DFT results

Task: estimate the GGA-PBE result for orthorhombic MnP.
Answer: mean atomic volume 12.1 A^3/atom
When MnP (Pnma) is measured, the volume is 12.34 Å³/atom (diffraction).